DFT results

| formula | symmetry | case | observed | theory | theoretical band gap E_g [eV] |
|---|---|---|---|---|---|
| ordered InP0.4As0.6 | C2 | (100)-oriented surface, 4.7 Å film | InP0.4As0.6 (alloy, F-43m): band gap = 0.79 eV (film, 77 K, photoluminescence) | r2SCAN | 0.51 |